Simulation summary

We ran PBE+D3(BJ) on the niobium tungsten vanadium sulfide NbWV2S8 in P-6m2, #187 (ferromagnetic configuration) and found that its net moment is 0.15 μB per atom.
When the manganese cobalt sulfide MnCoS in P-43m, #215 is calculated with revPBE, the net moment is 1.17 μB per atom.
When CoS in P4/nmm is calculated with r2SCAN+rVV10, the net moment is 0.25 μB per atom.
When Eu2CoSi2O7 in P-421m, #113 is calculated with PBE+U, the net moment is 0.92 μB per atom.
When VCuCl2F in C2/m, #12 (at a pressure of 3 GPa) is calculated with DFT (PBEsol) (remark: doubtful: it relaxed to a cell whose proportions differ from the given one's by over 8%), the net moment is 0.00 μB per atom.
We ran DFT (PBE) on L12 Ni3Mn in Pm-3m (+0.5% biaxial strain in the (111) plane) and found that its net moment is 1.15 μB per atom. In experiments on unstrained Ni3Mn (Cu3Au type, Pm-3m), the saturation moment per atom is 1.1 μB (0 K, ordered state).
When W3VS5Se3 in P3m1, #156 (+3% (0001) biaxial strain) is calculated with rev-vdW-DF2, the net moment is 0.06 μB per atom.
When HfFe2 in Fd-3m is calculated with r2SCAN meta-GGA, the net moment is 1.18 μB per atom. Experimentally, HfFe2 (Fd-3m) has a saturation moment per atom of 1.12 μB (4.2 K, saturation magnetization).
We ran DFT (PBE) on Mn3Fe9Co4 intermetallic in Pmmm, #47 and found that its net moment is 2.05 μB per atom.
We ran r2SCAN meta-GGA on bcc iron (+4.5% (111) biaxial strain) and found that its net moment is 2.62 μB per atom. Measurements on unstrained Fe (bcc, Im-3m) find a saturation moment per atom of 2.2 μB.
We ran PBE+U on Eu5Si2Sb2 in Cmce, #64 and found that its net moment is 4.06 μB per atom.
We ran r2SCAN meta-GGA on the niobium rhenium sulfide NbReS4 in P-6m2, #187 and found that its net moment is 0.08 μB per atom.
When the tungsten manganese silicide W2Mn3Si in P63/mmc, #194 (ferromagnetic configuration) is calculated with DFT (PBEsol), the net moment is 0.64 μB per atom.
When Ca3NiO4F in I4/mcm, #140 is calculated with r2SCAN meta-GGA, the net moment is 0.00 μB per atom.
We ran DFT (PBE) on CrMn4Co10Ge5 in R-3m and found that its net moment is 1.20 μB per atom.
We ran MS2 on the titanium rhenium selenide TiReSe4 in P-6m2, #187 (at a pressure of 2 GPa) and found that its net moment is 0.04 μB per atom.